Computed values

[PBE+D3(BJ)] CrMoS₄ in P6̄m2, #187, under biaxial strain of +2.4% in the (0001) plane: energy relative to the unstrained cell = 15.40 meV/atom, mean in-plane stress, positive in tension = 5.953 GPa
[PET-OMAD-S (machine-learned potential)] ordered Sn₀.₅Si₀.₅ in Pmma, #51: bulk modulus = 58 GPa
[PBEsol] In3Ga2As2Sb3 in Cm, -0.75% uniaxial strain along [100]: volume = 29.3 Å³ per atom
[PBEsol] MnCo2Ge in Fm-3m, on the lattice of MnCo2Si: elastic Debye temperature = 541.9 K
[PET-MAD-S 1.6 (machine-learned potential)] Cu₃LiSi₂ in P3̄m1, #164: lowest optical phonon at the zone centre (negative if imaginary) = 65.48 cm⁻¹
[r2SCAN] zinc tin nitride in Pm, #6: volume = 13.6 Å³ per atom
[PBE] TiWCN in Pmm2: density of states within about 0.2 eV of the Fermi level = 0.644 states/eV per atom, mean Fermi velocity = 2.490 10⁵ m/s
[HSE06] hexagonal BaTiO3 in P63/mmc: theoretical smallest direct gap = 3.310 eV; vs experiment: BaTiO3 (tetragonal, P4mm): smallest direct gap 3.13 eV (single crystal, 298 K, from k^2 extrapolation, optical absorption edge)
[PBE] ordered Ba₀.₅Sr₀.₅RuO₃ in Imm2, #44, under biaxial strain of +0.8% in the (001) plane: density of states within about 0.2 eV of the Fermi level = 0.383 states/eV per atom, spin polarisation near the Fermi level = -43.67 %, largest spin moment on one atom = 1.335 μB, energy relative to the unstrained cell = 1.229 meV/atom, mean in-plane stress, positive in tension = 2.135 GPa
[PET-OMat-S (machine-learned potential)] MoNbV₂O₈ in Cmmm, #65 (remark: doubtful: it relaxed to a cell whose proportions differ from the given one's by over 8%): volume = 11.4 Å³ per atom
[PET-MAD-S 1.6 (machine-learned potential)] GeSi5N8 in Pm: formation energy = -1.11 eV per atom
[PBE] AlGa₂N₃ in P3m1, #156: volume = 11.4 Å³ per atom
[r2SCAN] Hf₂NiAgF₁₁ in C2/m, #12: theoretical gap between filled and empty bands at the mesh's k-points, which can be wider than the band gap (0 if under 0.1 eV) = 1.97 eV
[PBE] In₆SbBi₅ in Pmm2, #25, under biaxial strain of -1% in the (001) plane: longest distance from In to its first shell of neighbours = 3.989 Å, strain normal to the (001) plane = 1.536 %
[r2SCAN+rVV10] cubic strontium nickel molybdate, P = 4.5 GPa: magnetic moment = 0.20 μB per atom
[PBE] tungsten trisulfide in P6/mmm, #191: density of states within about 0.4 eV of the Fermi level = 0.516 states/eV per atom
[LDA] BiSe in Fm-3m: volume = 27.5 Å³ per atom; vs experiment: volume 26.87 Å³/atom (diffraction)
[PBEsol] epsilon-iron monosilicide, +1.6% strain along the [111] axis, no transverse cell relaxation: mean distance to the nearest neighbour = 2.270 Å, shortest distance from Fe to its first shell of neighbours = 2.264 Å, longest distance from Fe to its first shell of neighbours = 2.741 Å
[PET-OMat-S (machine-learned potential)] CoPt₃SiGe₃ in Pm, #6: lowest optical phonon at the zone centre (negative if imaginary) = 52.26 cm⁻¹
[MACE-MPA-0 (machine-learned potential)] Sn₄Pt in Ccce, #68, (001) plane strained biaxially by +1.5%, remaining dimensions unchanged: energy relative to the unstrained cell = 4.556 meV/atom, mean in-plane stress, positive in tension = 1.873 GPa
[PBE] elpasolite CLLC in Fm3̄m, #225, P = 1 GPa: theoretical smallest direct gap = 4.803 eV
[LDA] MnW₃ in R3̄m, #166: density of states within about 0.2 eV of the Fermi level = 0.802 states/eV per atom, mean Fermi velocity = 4.735 10⁵ m/s, spin polarisation near the Fermi level = 28.41 %, largest spin moment on one atom = 1.179 μB
[PBEsol] Co₃LuB₂ in P6/mmm, #191: volume = 10.3 Å³ per atom; vs experiment: volume 10.77 Å³/atom (diffraction)
[SevenNet-0 (machine-learned potential)] rhodium: bulk modulus = 253 GPa; vs experiment: bulk modulus 270 GPa (fcc)
[HSE06@PBE] In₂PBr in P6̄m2, #187, using the In₂PCl cell parameters: theoretical smallest direct gap = 0.685 eV
[PBEsol] WCrO6 in P4/mmm, on the lattice of WMoO6: magnetic moment = 0.03 μB per atom
[LDA] B₂NP in P3m1, #156, P = 2 GPa: volume = 9.4 Å³ per atom
[PBE0] SnMgSi₂O₇ in C2, #5, using the CdSnSi₂O₇ cell parameters: theoretical smallest direct gap = 5.389 eV
[HSE06] cubic germanium telluride in Fm3̄m, #225 (remark: doubtful: the step to a band edge, which was taken from another method's bands, may not hold here): theoretical smallest direct gap = 0.313 eV
[PBE] Ti₄CN₃ in Pm3̄m, #221: density of states within about 0.2 eV of the Fermi level = 0.367 states/eV per atom
[PBE] ordered BaHf₀.₂₅Zr₀.₂₅Ti₀.₅O₃ in Amm2, #38, (100) plane strained biaxially by +2%, remaining dimensions unchanged: mean in-plane stress, positive in tension = 5.368 GPa
[PBEsol] aluminum antimonide: Poisson's ratio (Hill average) = 0.272, Vickers hardness (empirical estimate) = 4.386 GPa, longitudinal speed of sound in a polycrystal = 4.679 km/s, transverse speed of sound in a polycrystal = 2.618 km/s, elastic Debye temperature = 281.9 K; vs experiment: Poisson's ratio 0.26 (polycrystal, 298 K), Knoop hardness 4 GPa, longitudinal speed of sound 4.85 km/s (298 K), transverse speed of sound 2.84 km/s, Debye temperature 292 K